* ordered Hf0.5Zr0.5Se2 (I-4m2, #119), +3% uniaxial strain parallel to [001]: PET-OMat-S+D3(BJ) (machine-learned potential) min. optical phonon freq. at Γ (imag. as negative) 38.94 cm⁻¹
* BiSbSeTe2 (P21/m), +2.4% uniaxial strain along [100]: PBE+D3(BJ) E(ε) − E(0) 2.959 meV/atom, uniaxial stress (+ tensile, − compressive) 1.294 GPa
* Sn2PbSi5 (Cmm2): DFT-LDA ΔEf 0.19 eV/atom
* ordered AlAs0.25Sb0.75 (R3m, #160): PBE+SOC (remark: doubtful: the gap is so narrow that the bands may be inverted) directionally averaged hole effective mass (harmonic mean) 0.158 m₀
* ordered Ge0.3Si0.7 (Imm2, #44), -1.5% (001) biaxial strain: rVV10 calculated direct band gap 0.883 eV
* Cd2Hg3S3Se2 (R3m, #160): r2SCAN meta-GGA ρ_calc 6.587 g/cm³, mean NN distance 2.586 Å, lattice parameter along the a axis 4.253 Å, c-axis length 52.18 Å, average of the 4 shortest interatomic distances from the Hg site 2.615 Å
* CdGa2S4 (cadmium thiogallate) (Fd-3m, #227), -1.2% uniaxial strain parallel to [001]: mBJ (remark: doubtful) directionally averaged hole effective mass (harmonic mean) 0.824 m₀; vs lab value: unstrained CdGa2S4 (I-4): hole mass 0.59 m_e (single crystal, 10 K, analysis of measured exciton spectra)
* ZrSn2S6 (C2/m, #12), -2.25% biaxial strain parallel to (001), zero out-of-plane strain: HSE06@PBE calculated Eg 1.73 eV
* hexagonal tungsten disilicide, -4.5% (0001) biaxial strain: HSE06 hybrid DFT calculated Eg 0.89 eV; vs lab value: WSi2 (hexagonal, P6222): band gap 0.4 eV (film, resistivity vs temperature)
* gallium antimonide-I, +2% (001) biaxial strain: SevenNet-0 (machine-learned potential) (remark: without LO-TO splitting) highest-frequency Γ mode without LO–TO splitting 178 cm⁻¹; vs lab value: GaSb (F-43m): highest zone-centre phonon 226 cm⁻¹ (by Raman scattering, on a bulk sample)
* matlockite-type SrFCl, +2.4% (001) biaxial strain: revPBE conduction-band effective mass 0.58 m₀
* ordered Ga0.8In0.2N (R-3m, #166), +1% (0001) biaxial strain: PBE+D3 directionally averaged hole effective mass (harmonic mean) 0.629 m₀
* WMoO6 (Imma), +2.4% uniaxial strain along [001]: DFT-LDA distance from W to its farthest first-shell neighbor 1.888 Å, average Poisson strain -0.407 %
* Tl3BiCl6 (Fm-3m): r2SCAN meta-GGA calculated Eg 1.85 eV
* ScTaO4 (scandium tantalate) (P-4m2, #115): GW (G0W0 from PBE) calculated direct band gap 4.314 eV
* Ag2Hf2O5 (P4/mmm), on the lattice of Na2Hf2O5: DFT-LDA (remark: doubtful) N(E) within ~0.2 eV of EF 0.091 states/eV per atom
* Ni3Pd (Cmmm, #65), P = 4 GPa: MEAM (force field) volume 12.0 Å³/atom
* K2AgBr3 (P-3m1, #164): DFT-LDA calculated Eg 2.33 eV
* RuTiCN (P63mc), at 2 GPa: SCAN N(E) within ~0.2 eV of EF 0.415 states/eV per atom
* In2Al3P2As3 (R3m): DFT (PBE) ΔEf -0.39 eV/atom
* ordered ZnS0.5Se0.5 (P-4m2, #115), +2% biaxial strain parallel to (001), zero out-of-plane strain: r2SCAN+rVV10 calculated direct band gap 1.832 eV
* GaS (gallium(II) sulfide) (P-6m2, #187), keeping the GaSe lattice: revPBE+D3 calculated Eg 0.68 eV; vs lab value: unstrained GaS (β): band gap 2.5 eV (indirect)
* Tl2Cd2Cl3I3 (P-4m2, #115): DFT (PBE) (remark: doubtful) volume 38.4 Å³/atom
* CdHgZn2S4 (P3m1, #156), +2% biaxial strain parallel to (10-10), zero out-of-plane strain: DFT (PBEsol) (remark: without LO-TO splitting) highest-frequency Γ mode without LO–TO splitting 313 cm⁻¹
* Co3InPbS2 (R-3m, #166): PET-OMat-S (machine-learned potential) volume 16.5 Å³/atom
* Ta2RuN3 (P-62m, #189): DFT (PBE) ρ0λ along c 9.933 10⁻¹⁶ Ω m²
* LuNbC2 (R-3m), on the lattice of ScNbC2: DFT (PBEsol) calculated Eg 0.00 eV
* Pt3Fe (P4/mmm): DFT (PBEsol) magnetization M 0.00 Bohr magnetons per atom; vs lab value: Pt3Fe (disordered, Fm-3m): saturation moment per atom 1 μB (disordered by plastic deformation, 24.9 at.% Fe)
* Na2InCl3 (P-3m1, #164): DFT (PBEsol) conduction-band effective mass 0.79 m₀
* Ba2HgAl2O6 (R-3m, #166): PBE+D3 volume 17.2 Å³/atom
* Ti3Co3Ge2Si (P-62m, #189), -4.5% biaxial strain parallel to (0001), zero out-of-plane strain: MACE-MPA-0 (machine-learned potential) E(ε) − E(0) 76.11 meV/atom, mean in-plane normal stress in the tension-positive convention -23.01 GPa
* Sc2Ge2Te5 (P-3m1, #164), -1% (0001) biaxial strain: B3LYP calculated direct band gap 1.631 eV